Zn3BaP3 in Pm-3n, Cd_Zn defect, site fraction 1/12; HSE06; substitution energy: 0.56 eV
Na2GeSe3 in P2_1/c, P_Se defect (site 2 of 3), site fraction 1/12; PBEsol; substitution energy: 2.28 eV
ZnIrY in P31m; r²SCAN; unit cell dimension a: 7.075 Å; c-axis lattice parameter: 3.921 Å
Nb2Ag2SeS5 in Cm; PET-OMAD-S (machine-learned potential); VRH shear modulus G: 31.86 GPa; Hill-averaged Young's modulus: 85.59 GPa; highest Gamma-point phonon wavenumber of the calculated cell: 362.3 1/cm; energy of mixing ΔE_mix (reference states: AgNbSe3 and AgNbS3, both in space group Cmcm): -0.269 meV/atom; isotropic Poisson ratio (VRH): 0.343; polycrystalline longitudinal sound velocity: 4.772 km/s
Cd4MgSe2Te3 in R3m; LDA; electron effective mass m*: 0.07 m_0
SnGeN2 in Ima2; PBEsol; unit cell dimension a: 5.629 Å; b: 7.695 Å; c-axis lattice parameter: 5.092 Å
AlCoMn2 in F-43m; PBEsol+DMFT; maximum dynamically screened moment of a d shell in the paramagnetic state: 3.174 μB; maximum short-time (τ = 0) d-shell moment: 3.426 μB
Sn7Co3 in Im-3m, neutral V_Sn defect (7-fold site), 40-atom supercell, Co-rich conditions; SCAN+rVV10 (remark: doubtful: it includes the strain energy of another functional's geometry); defect formation energy: 0.10 eV
Pd3Mn2 in I4/mmm, (001)-oriented surface, 15.5 Å thick; TM (remark: not the ground state); workfunction: 4.71 eV
Al2Ga3Y in P-3m1; LDA; calculated bandgap: 0.00 eV
LiRbTeCl6 in P312, (11-20)-oriented surface, 6.6 Å thick; r²SCAN; surface energy γ: 0.21 J/m2
BeZn3S2Se2 in R3m, (11-20) surface, 7.6 Å film; HSE06; electron affinity (EA): 3.08 eV
MoTiSi in Pnma; PBEsol; Debye temperature from elastic constants: 547.3 K
Ta3Nb2Mo2P7 in P3m1, neutral Mo vacancy (site 1 of 2), 42-atom cell; PBEsol; average DOS within approximately ±0.4 eV of the Fermi level: 0.360 states/eV per atom
AuCuO2 in P6_3/mmc, N_O defect, site fraction 1/16; BEEF-vdW; average DOS within approximately ±0.4 eV of the Fermi level: 0.620 states/eV per atom; DOS spin polarization near EF: 3.72 %; net spin magnetization integrated over the cell: 8.418 μB; maximum site-projected spin moment: 0.690 μB
AlAgYLa in F-43m, neutral Ag_Al defect, 32 atoms per supercell; PBEsol; average DOS within approximately ±0.4 eV of the Fermi level: 0.945 states/eV per atom
Ga2Al2Ti2CdLi in Fmm2; HSE06; calculated bandgap: 0.00 eV
SnGe3Te4 in Pm, neutral Te-on-Ge antisite (site 2 of 3), 32-atom cell; r²SCAN+rVV10; average outward relaxation of the first-neighbor shell around the defect: 0.291 Å; largest host-atom relaxation distance: 0.401 Å
Ba5Sr4Mg in P4/mmm, (101) surface, 17.2 Å film; HSE06; calculated bandgap: 0.00 eV
BiInO2 in R-3m, Cd_In defect, site fraction 1/7; PET-OMat-S (machine-learned potential); substitution energy: 0.78 eV
Sn6Se3S2 in C2/m; PET-OMAD-S (machine-learned potential); VRH shear modulus G: 13.53 GPa; Hill-averaged Young's modulus: 36.69 GPa; highest Gamma-point phonon wavenumber of the calculated cell: 215.4 1/cm; isotropic Poisson ratio (VRH): 0.356; polycrystalline longitudinal sound velocity: 3.151 km/s; polycrystalline shear wave velocity: 1.489 km/s
Rh8Nb in I4/mmm; PBEsol; B0: 284 GPa
Fr2CdSe2 in Ibam, neutral Se vacancy, 30-atom cell, from the pure elements; PBEsol; defect formation energy: 2.64 eV
ZnCd3S4 in R3m, neutral V_Cd defect (site 1 of 3), 32 atoms per supercell; r²SCAN; average outward relaxation of the first-neighbor shell around the defect: -0.068 Å; largest host-atom relaxation distance: 0.117 Å
Sn3IrCa in I4mm, (100)-oriented surface, 4.7 Å thick; HSE06; average DOS within approximately ±0.2 eV of the Fermi level: 0.370 states/eV per atom
K2CdGeSe4 in I-4; HSE06; mean atomic volume: 31.4 Å^3/atom
1T-SiTe2; mBEEF (remark: doubtful); average DOS within approximately ±0.4 eV of the Fermi level: 0.325 states/eV per atom
GaPd2Mn, thin film exposing the (100) face, ~8 Å thick ({110} of the parent tetragonal lattice), outermost Ga replaced by In; LDA; average DOS within approximately ±0.2 eV of the Fermi level: 0.612 states/eV per atom; maximum site-projected spin moment: 3.905 μB
AgCd2GaS4 in I-42m; PBEsol; mean atomic volume: 22.8 Å^3/atom; vs experiment: AgCd2GaS4 (Pmn21): volume 23.30 Å³/atom (293 K, diffraction)
ZrHf4Se6Te4 in P3m1, As_Te defect (site 2 of 4), site fraction 1/12; r²SCAN+D3(BJ); unit cell dimension a: 3.825 Å; c-axis lattice parameter: 32.26 Å; mean dopant-site bond length (CN = 3): 2.653 Å; relative change in mean atomic volume: -0.920 %
YCuMnGe2 in I-4m2, neutral Cu vacancy, 25-atom cell; r²SCAN; average outward relaxation of the first-neighbor shell around the defect: -0.100 Å; largest host-atom relaxation distance: 0.107 Å
Ga5InTe3Se3, neutral V_Se defect (site 1 of 3) in a sheet, 36 atoms per supercell; r²SCAN; vertical distance between the top and bottom atoms: 5.673 Å; average outward relaxation of the first-neighbor shell around the defect: -0.094 Å; largest host-atom relaxation distance: 0.657 Å